DFT results

GGA-PBE run on Ag2InSn (P-6m2), +1.5% uniaxial strain along [0001], other dimensions held finished: ⟨dNN⟩ = 3.016 angstrom, shortest Ag–X distance (X in the first shell) = 2.992 angstrom, longest Ag–neighbour distance in the first coordination sphere = 3.318 angstrom
LDA run on VB2 (P6_3/mmc) finished: N(E) within ~0.4 eV of EF = 0.236 states/eV per atom
GGA-PBEsol run on RbNaH2O2 (Pm), -3% uniaxial strain along [001] (remark: without LO-TO splitting) finished: ω_max(Γ) = 3714 cm^-1
PET-OMAD-S+D3(BJ) (machine-learned potential) run on Al2In5PAs6 (Imm2) finished: atomic volume = 25.4 Å³/atom
GGA-PBE run on Nb2Se8I (I422) finished: formation energy per atom = -0.59 eV/atom
GGA-PBEsol run on Pb6Hg2S3Se5 (Pm) (remark: doubtful) finished: CBM effective mass = 0.17 m₀
LDA run on LiSbO2 (Pmma), +3% biaxial strain in the (001) plane, other dimensions held (remark: doubtful: it relaxed to a cell whose proportions differ from the given one's by over 8%) finished: strain-induced change in total energy = 15.22 meV per atom, average in-plane stress (tensile positive) = 6.086 GPa
GGA-PBEsol run on NiGe2 (Cmce), +1% biaxial strain in the (001) plane (remark: doubtful) finished: strain-induced change in total energy = 2.036 meV per atom
GGA-PBEsol run on Ta4Mo2RuCo (R-3m) finished: atomic volume = 15.5 Å³/atom
HSE run on In4Se3S (P3m1), +1% biaxial strain in the (0001) plane finished: calculated Eg = 0.98 eV
GGA-PBE run on MoP2 (C2/m), +1.5% biaxial strain in the (001) plane finished: lattice parameter a = 8.646 angstrom, lattice constant b = 3.214 angstrom, lattice parameter c = 7.478 angstrom, volumetric mass density = 5.807 g/cm³, ⟨dNN⟩ = 2.418 angstrom, shortest P–X distance (X in the first shell) = 2.236 angstrom; vs lab value: MoP2 (C2/m): c = 7.472 Å (X-ray diffraction, on the paper's own axes)
PET-OMAD-S (machine-learned potential) run on Ga2PAs (R3m) finished: atomic volume = 21.4 Å³/atom
GGA-PBEsol run on TiZrN2 (P-6m2) finished: volumetric mass density = 6.574 g/cm³, ⟨dNN⟩ = 2.175 angstrom, lattice parameter a = 3.046 angstrom, lattice parameter c = 5.252 angstrom, ⟨dNN⟩ (Zr site, 6-fold coordination) = 2.237 angstrom
SevenNet-0 (machine-learned potential) run on AuCu3-type Sn3Th (Pm-3m) finished: softest optical mode frequency at q = 0 (negative if unstable) = 32.23 cm^-1
HSE run on BaPbRu2O6 (I-42m) finished: maximum local spin moment = 1.361 Bohr magnetons
SevenNet-0 (machine-learned potential) run on PTaO4 (Cmcm) finished: softest optical mode frequency at q = 0 (negative if unstable) = 113.7 cm^-1
LDA run on Zn3Hg2SeTe4 (Imm2) finished: lattice parameter a = 4.311 angstrom, lattice constant b = 4.327 angstrom, lattice parameter c = 30.53 angstrom, volumetric mass density = 6.920 g/cm³, ⟨dNN⟩ = 2.617 angstrom
HSE06@PBE run on elpasolite LaLiCs2Cl6, at 3 GPa (remark: doubtful: the result may have an error that comes from the set-up or the analysis) finished: calculated Eg = 8.45 eV
GGA-PBE run on GaAlIn6S8 (Amm2), -1.2% biaxial strain in the (010) plane finished: strain-induced change in total energy = 1.316 meV per atom, average in-plane stress (tensile positive) = -0.620 GPa
MACE-MPA-0 (machine-learned potential) run on In2Sc2As3N (I4/mmm) finished: formation energy per atom = -0.51 eV/atom
PBE+D3(BJ) run on LuYCl6 (C2), -1% uniaxial strain along [100] finished: strain-induced change in total energy = 0.194 meV per atom, axial stress under uniaxial loading (tensile positive) = -0.211 GPa
GGA-PBE run on Ti4CaS8 (R-3m) finished: formation energy per atom = -1.51 eV/atom
GFN1-xTB (tight binding) run on SnSi4C5 (I-4m2), +3% biaxial strain in the (100) plane, other dimensions held finished: calculated direct gap Eg,dir = 2.081 eV
PET-MAD-S 1.6 (machine-learned potential) run on NbHfN2 (Ama2) finished: formation energy per atom = -1.65 eV/atom